Computed values

MgPd2Pt in P4/mmm, +2% (001) biaxial strain; PET-OMat-S (machine-learned potential) (remark: without LO-TO splitting); top optical phonon 256 cm⁻¹
ordered GaP0.5Sb0.5 in C2/m; HSE (remark: doubtful: it includes the strain energy of another functional's geometry); energy of formation 0.01 eV per atom
H-phase AlNTi2, +2% uniaxial deformation along [1-100], cell otherwise fixed; r²SCAN; mean distance to the nearest neighbour 2.270 Å; shortest distance from Ti to its first shell of neighbours 2.081 Å; longest distance from Ti to its first shell of neighbours 2.101 Å
Mo2NbSe2Te4 in P-6m2; rVV10; energy of formation -0.37 eV per atom
Ag2Au2SbSn in I4mm, lattice fixed to that of Au2Cu2SnSb; GGA-PBEsol; lowest optical phonon at the zone centre (negative if imaginary) 53.33 cm⁻¹
Zn2PBr in I-42d; PET-OMat-S (machine-learned potential); shear modulus (Hill average) 15.73 GPa; Young's modulus (Hill average) 41.49 GPa; elastic constant C11 51.82 GPa; elastic constant C12 28.55 GPa; elastic constant C13 29.97 GPa; elastic constant C33 65.43 GPa
GeZn2Zr in P4/mmm; GGA-PBEsol; resistivity at 300 K 10.3 μΩ cm
zinc peroxide in Pa-3; HSE; calculated band gap 4.39 eV [lab value: ZnO2 (Pa-3): band gap 4.6 eV (nanostructure, optical absorption)]
AuCuGa2Se4 in I-42m; SOGGA; volume 22.5 Å³ per atom
BiMgNaO4 in I-4, under 20 GPa pressure; PET-OMat-S (machine-learned potential); lowest optical phonon at the zone centre (negative if imaginary) 78.53 cm⁻¹
zircon-type scandium phosphate in I4_1/amd; PET-MAD-S 1.6 (machine-learned potential); volume 10.5 Å³ per atom [lab value: volume 10.50 Å³/atom (diffraction)]
strontium gallium tantalate in I4/m; PBE0; calculated smallest direct gap 6.462 eV
Cu3Pd in I4/mmm; GGA-PBEsol; volume 12.2 Å³ per atom [lab value: Cu3Pd (P4/mmm): volume 12.50 Å³/atom (diffraction)]
InTaO4 in Cmmm, -1% uniaxial strain along [100]; LDA; calculated band gap 2.57 eV
Cr7Ge in Pm-3, -0.5% (001) biaxial strain; GGA-PBEsol; calculated band gap 0.00 eV
AlS in Pnnm; DSH; calculated band gap 3.01 eV